Within SevenNet-l3i5 (machine-learned potential), KRbI2O6 (space group Pm) is found to have a formation energy from the elements of -1.0 eV per atom. Within PET-MAD-S 1.6 (machine-learned potential), FeSi (space group Pm-3m) (-1% biaxial strain in the (111) plane) (remark: without LO-TO splitting) is found to have a highest Γ-point phonon frequency of 370 cm-1. In experiments on unstrained FeSi (cubic B20, P213), the highest zone-centre phonon is 454 cm⁻¹ (single crystal, 4 K, far-infrared reflectivity). Within PBEsol, Ge3Si5 (space group R3m) (+1.6% uniaxial strain along [0001], other dimensions held) (remark: without LO-TO splitting) is found to have a highest Γ-point phonon frequency of 480 cm-1. NaAcSbH (space group P-6m2) (+2% uniaxial strain along [0001], other dimensions held) was studied in r2SCAN, where its E(ε) − E(0) equals 2.532 meV/atom and its axial stress under uniaxial loading (tensile positive) equals 1.676 GPa.